Calculated properties

[HSE] orthorhombic CaCoOS (No. 36): maximum local spin moment = 2.518 Bohr magnetons; vs experimental value: CaCoOS (P63mc): ordered moment 2.72 μB (for Co, 8 K, neutron powder diffraction)
[PBEsol+SOC] fluorite AmO2: maximum local spin moment = 4.847 Bohr magnetons, largest orbital moment magnitude on any atom = 1.617 Bohr magnetons
[mBJ] trigonal TlNiAlF6 (No. 149), (0001)-plane biaxial strain: +2.4%: maximum local spin moment = 1.878 Bohr magnetons
[HSE] rhombohedral CaLa2RhO6 (No. 148), (0001)-plane biaxial strain: -0.75%: maximum local spin moment = 0.748 Bohr magnetons
[r²SCAN] VOCl, sheet: maximum local spin moment = 1.877 Bohr magnetons
[TASK] rhombohedral Ba2MnGa2O6 (No. 166), P = 5 GPa: maximum local spin moment = 3.224 Bohr magnetons
[HSE] Ba2IrCuO6 (I4/m) (remark: doubtful): maximum local spin moment = 1.538 Bohr magnetons
[HSE] rhombohedral RhAgF6 (No. 148) (remark: doubtful: the run may have ended in a false, metastable or unconverged electronic or spin state): maximum local spin moment = 1.507 Bohr magnetons
[AM05] rhombohedral BaOsF6 (No. 166): maximum local spin moment = 1.467 Bohr magnetons
[LDA+U] CrAlF6 (Fm-3m): maximum local spin moment = 2.781 Bohr magnetons
[GGA-PBEsol] monoclinic CrVO4 (No. 12): maximum local spin moment = 2.152 Bohr magnetons; vs experimental value: CrVO4 (Cmcm): ordered moment 2.1 μB (powder, for Cr, 4.2 K, low-resolution neutron diffraction)
[HLE17] tetragonal CrCo7 (No. 123) (remark: doubtful): maximum local spin moment = 3.272 Bohr magnetons
[GGA-PBEsol] orthorhombic Co2PdSiO4 (No. 42), under biaxial strain of +3% in the (001) plane, other dimensions fixed: maximum local spin moment = 2.297 Bohr magnetons, strain energy E_s = 18.70 meV per atom, direction-averaged in-plane stress σ_ip (positive for tension) = 8.401 GPa
[r²SCAN] MnZnF4 (P1) (remark: not the ground state): maximum local spin moment = 4.414 Bohr magnetons, ΔE relative to the Pnc2 configuration = -0.047 meV per atom
[rSCAN] RbFeGaF6 (P312), +2.4% shear strain between [0001] and [1-100]: maximum local spin moment = 3.617 Bohr magnetons
[r²SCAN] tetragonal SrMgCoGa2 (No. 123), AFM, alternating (001) planes: maximum local spin moment = 0.504 Bohr magnetons
[MVS] trigonal Ca2MnI6 (No. 162), P = 1 GPa: maximum local spin moment = 4.504 Bohr magnetons
[GGA-PBEsol] trigonal BaFeS2O8 (No. 164), [0001] axis strained uniaxially by +0.75%: maximum local spin moment = 3.494 Bohr magnetons, strain energy E_s = 0.143 meV per atom, axial stress under uniaxial loading (tensile positive) = 0.433 GPa
[BLYP+U] β-CoB4O7, ferromagnetic: maximum local spin moment = 2.793 Bohr magnetons
[rev-vdW-DF2+SOC] tetragonal RbMnSb (No. 129): maximum local spin moment = 3.777 Bohr magnetons, largest orbital moment magnitude on any atom = 0.049 Bohr magnetons; vs experimental value: ordered moment 4.22 μB (powder, for Mn, 9.9 K, neutron diffraction)
[GGA-PBEsol] Na2MnTeO6 (R3), spins alternating (10-10) planes: maximum local spin moment = 2.651 Bohr magnetons, energy difference ΔE with respect to the ferromagnetically initialised state = -7.77 meV per Mn atom
[r²SCAN] trigonal SrRuFeO6 (No. 149): maximum local spin moment = 2.493 Bohr magnetons
[HSE] tetragonal InMnOSe (No. 129): maximum local spin moment = 4.275 Bohr magnetons
[HSE] Rb2LiCrI6 (P-3m1): maximum local spin moment = 3.223 Bohr magnetons
[HSE] EuCuSH (P4/nmm): maximum local spin moment = 6.691 Bohr magnetons
[DFT-LDA] trigonal K2ReF6 (No. 164): maximum local spin moment = 2.415 Bohr magnetons
[HSE] rhombohedral Ti3CrTe6 (No. 148) (remark: doubtful): maximum local spin moment = 3.712 Bohr magnetons
[r²SCAN+D3(BJ)] monoclinic C6H14Cl4CoSb2 (No. 14): maximum local spin moment = 2.541 Bohr magnetons
[DFT-LDA] monoclinic MgVF5 (No. 15): maximum local spin moment = 1.847 Bohr magnetons
[HSE] tetragonal Ba2MnWO6 (No. 139) (remark: not the ground state): maximum local spin moment = 4.432 Bohr magnetons; vs experimental value: Ba2MnWO6 (Fm-3m): ordered moment 4.5 μB (for Mn, give or take 0.1, at 2 K, by neutron diffraction, on a powder)
[HSE] orthorhombic FeAg3F7 (No. 65), under +3.6% shear between [100] and [001]: maximum local spin moment = 4.353 Bohr magnetons
[DFT-LDA] tetragonal NaMnBi (No. 129): maximum local spin moment = 3.736 Bohr magnetons; vs experimental value: ordered moment 4.58 μB (PbFCl type, for Mn, extrapolated to 0 K)